{"compound": "CdI2-type hafnium(IV) selenide", "system": "under 1 GPa pressure", "method": "r2SCAN+rVV10", "calculated Eg^dir [eV]": 1.688, "measured": "HfSe2 (1T, P-3m1) at ambient pressure: smallest direct gap = 2.02 eV (reflectivity)"}